Calculated properties

NbCo4Pt (space group No. 216), (001)-plane biaxial strain: +1.5%; DFT (PBEsol); V/N: 12.2 Å^3/atom
Ag2HgSnS2Se2 (space group No. 38); DFT (r2SCAN); V/N: 26.3 Å^3/atom
Li2MgSn (space group No. 216); MS0; V/N: 19.1 Å^3/atom
Sr3CdO4 (space group Pm-3m); DFT (LDA); V/N: 15.3 Å^3/atom
Fe6SnSi (space group No. 123), collinear AFM, moments changing sign from one (100) plane to the next; DFT (PBEsol); V/N: 11.6 Å^3/atom
diphosphorus trisulfide (P2S3) (space group No. 11); DFT (LDA); V/N: 18.8 Å^3/atom
VCrMnGe (space group No. 216), ε_[110] = -1.2%, uniaxial; DFT (PBEsol) (remark: doubtful); V/N: 11.9 Å^3/atom
Fe (space group Fm-3m), +1% uniaxial strain along [111]; DFT (r2SCAN) (remark: doubtful); V/N: 12.4 Å^3/atom; vs observed: unstrained Fe (Fm-3m): volume 11.58 Å³/atom (diffraction)
InGa4As3Bi2 (space group No. 160); DFT (PBEsol); V/N: 27.3 Å^3/atom
Ba2GaO3Br (space group No. 129); hybrid DFT (HSE06); V/N: 19.4 Å^3/atom
Ba8LaYSe10 (space group P4); DFT (PBEsol); V/N: 32.7 Å^3/atom
MoSeTe (space group No. 6), (001)-plane biaxial strain: -1%; rev-vdW-DF2; V/N: 23.2 Å^3/atom
Ti3Mo5 (space group No. 123); PET-OMat-S (machine-learned potential); V/N: 15.8 Å^3/atom
Ga2Al2B3As7 (space group No. 160), (0001)-plane biaxial strain: +3%; DFT (r2SCAN); V/N: 19.8 Å^3/atom
AmBi (space group R-3m); DFT (LDA); V/N: 31.1 Å^3/atom
Hf3Mo2C2N3 (space group No. 160), at a pressure of 5 GPa; BEEF-vdW; V/N: 11.3 Å^3/atom